{"compound": "Sc5N4", "space_group": "R-3m", "method": "r²SCAN+D3(BJ)", "density of states within about 0.2 eV of the Fermi energy [states/eV per atom]": 0.324}
{"compound": "orthorhombic NiTi2B2", "space_group": "Cmmm, No. 65", "method": "AM05", "remark": "doubtful: it includes the strain energy of another functional's geometry", "E_f [eV per atom]": -0.81}
{"compound": "rhombohedral PbCd3SeTe3", "space_group": "R3m, No. 160", "method": "vdW-DF2", "atomic volume [Å³/atom]": 40.3}
{"compound": "hexagonal ZnAgZr", "space_group": "P-6m2, No. 187", "method": "DFT-PBEsol", "atomic volume [Å³/atom]": 17.2}
{"compound": "monoclinic NbHf2Ag2PO10", "space_group": "C2, No. 5", "method": "TM", "E_f [eV per atom]": -2.41}
{"compound": "tetragonal Sc2Ca3O6", "space_group": "I4/mmm, No. 139", "system": "at a pressure of 6 GPa", "method": "MN12-SX", "calculated direct band gap [eV]": 4.327}
{"compound": "tetragonal Al2FeMn", "space_group": "P4/mmm, No. 123", "system": "(100) plane strained biaxially by +2%", "method": "r²SCAN+SOC", "density of states within about 0.2 eV of the Fermi energy [states/eV per atom]": 0.621, "highest spin magnetic moment among all atomic sites [Bohr magnetons]": 2.808, "largest magnitude of the atomic orbital moment μL [Bohr magnetons]": 0.022}
{"compound": "L10 PtV", "system": "(100) plane strained biaxially by +1.5%", "method": "HSE12s", "atomic volume [Å³/atom]": 14.1, "observed": "unstrained PtV (P4/mmm): volume 14.08 Å³/atom (diffraction)"}
{"compound": "Ba4PdPt3Te4", "space_group": "C2", "method": "DFT-r2SCAN", "K0 [GPa]": 63}
{"compound": "tetragonal Al2CuAsTe2", "space_group": "I-4m2, No. 119", "method": "LDA+U", "K0 [GPa]": 65}
{"compound": "trigonal InSc2N3", "space_group": "P-3m1, No. 164", "method": "PBEsol on HSE06 bands with spin–orbit coupling", "direction-averaged μe at 300 K [cm2/V·s]": 202.1, "basal-plane electron mobility at 300 K [cm2/V·s]": 213.2, "mobility of electrons parallel to the c axis at T = 300 K [cm2/V·s]": 180.0, "average electron mobility in the strained plane at 300 K [cm2/V·s]": 213.2, "out-of-plane electron mobility at 300 K under in-plane strain [cm2/V·s]": 180.0, "hole mobility at 300 K averaged over x, y and z [cm2/V·s]": 220.5}
{"compound": "orthorhombic SnNi5", "space_group": "Cmmm, No. 65", "method": "DFT-PBEsol", "E_f [eV per atom]": -0.11}
{"compound": "monoclinic SrP", "space_group": "C2/m, No. 12", "method": "PET-OMAD-S (machine-learned potential)", "E_f [eV per atom]": -0.88}
{"compound": "hexagonal CuNiCaSi", "space_group": "P-6m2, No. 187", "method": "DFT-PBEsol", "calculated electronic band gap [eV]": 0.00}
{"compound": "rhombohedral CuNiSr2", "space_group": "R3m, No. 160", "method": "DFT (LDA)", "remark": "doubtful: it includes the strain energy of another functional's geometry", "E_f [eV per atom]": -0.04}
{"compound": "AgCu4Al3", "space_group": "P3m1", "method": "MACE-MPA-0 (machine-learned potential)", "elastic stiffness c44 [GPa]": 29.25, "ν_VRH": 0.357, "polycrystalline longitudinal sound velocity [km/s]": 4.775, "speed of sound (shear waves, polycrystal) [km/s]": 2.250, "θD from elastic constants [K]": 311.6}